{"formula": "solid hydrogen peroxide (HO)", "sg": "P41212, No. 92", "lab value": "a = 4.06, c = 8 Å (diffraction)", "xc": "HSE06+D3", "remark": "doubtful: two programs disagree under rVV10", "a [angstrom]": 4.028}
{"formula": "CrVO4-type InO4V", "case": "-1.5% equibiaxial strain in (100)", "lab value": "InO4V (Cmcm): a = 5.758, b = 8.53, c = 6.587 Å (powder X-ray diffraction, on the paper's own axes); unstrained InO4V (phase not stated): density = 4.61 g/cm³ (crystalline phase)", "xc": "r²SCAN", "a [angstrom]": 5.804, "b-axis lattice constant [angstrom]": 8.395, "c [angstrom]": 6.545, "ρ [g cm⁻³]": 4.785, "nearest-neighbor distance averaged over all atoms [angstrom]": 1.775, "shortest O–neighbor distance in the first coordination shell [angstrom]": 1.657}